rocksalt scandium monosulfide
functional: linear response in LDA
Stoner factor (maximum value): 0.35

La2 Pb1 S4 (Pnma, no. 62)
functional: r2SCAN+rVV10
crystal density: 5.48 g/cc
E_hull (compound itself excluded from the hull): 71 meV atom⁻¹
atomisation energy per atom: 5.34 eV/atom

As1 Ba3 N1 (P6₃/mmc, no. 194), element: Ba
functional: PET-OMAD, harmonic (on a structure that the potential relaxed and DFT didn't)
frequency of the softest zone-centre optic mode with a machine-learning interatomic potential (negative when imaginary): -30 cm-1
ML-potential frequency of the top Gamma-point phonon excluding the LO shift: 477 cm-1
MLIP-predicted frequency of the softest cell-doubling mode (negative for an unstable mode): -27 cm-1
MLIP minimum phonon frequency ω_min (negative if imaginary, otherwise 0): -30 cm-1
highest phonon frequency from a machine-learned interatomic potential: 477 cm-1

AuCu3-type YSn₃ (Pm-3m, no. 221)
functional: DFT-r2SCAN
width of the photon-energy interval showing hyperbolic behaviour: 0.00 eV
CIE L*: 88
lowest of the three principal plasma energies: 7.66 eV
localised surface plasmon Q factor (−ε_1/ε_2) for 633 nm light: 0.73
633 nm reflectivity: 73 %

Bi1 F6 Na1 Sr1 (P3, no. 143)
functional: at 0 K, r2SCAN
largest linear electro-optic coefficient at constant strain: 32.33 pm/V
maximum clamped electro-optic figure of merit n³r: 147.1 pm/V
max. n³r^S/ε (ε parallel to the field): 3.10 pm/V

As4 K2 Si1 Zn3 (C222, no. 21)
functional: DFT-r2SCAN
theoretical Kane energy E_P of the lowest direct interband transition: 0.09 eV
theoretical absorption onset relative to the band gap: 0.74 eV

O6 Sc1 Y3 (Ia-3, no. 206), temperature: 300
functional: Boltzmann equation in PET-MAD, on a structure that the potential relaxed and DFT didn't
coherence (tunnelling) conductivity normalised to total κ_L at 300 K (BTE, MLIP force constants): 10 %
relative contribution of four-phonon processes to the scattering of heat-carrying modes at 300 K, from the Boltzmann transport equation with a machine-learned potential: 2 %
mean free path above which phonons carry half of the heat at 300 K (Boltzmann transport, machine-learned potential): 64.5 nm

alpha-LiAlGeO₄
functional: DFT-HSE06
theoretical E_gap: 6.0 eV

γ-indium monoselenide (R3m, no. 160)
functional: GW (G0W0@r2SCAN)
theoretical E_gap: 1.4 eV
measured: band gap = 1.35 eV (layered bulk crystal, polytype not specified, optical transmission)

Ba6 Hf1 O18 Ti5 (Amm2, no. 38)
functional: r2SCAN+rVV10
mean atomic volume: 13 Å³/atom

Li1 Sb1 Sn1 (F-43m, no. 216)
functional: DFT (LDA)
net magnetic moment μ: 0.0 μB/atom

lithium metagermanate (Cc, no. 9)
functional: evGW0
theoretical E_gap: 7.0 eV
measured: Li2GeO3 (Cmc21): optical gap = 6.0 eV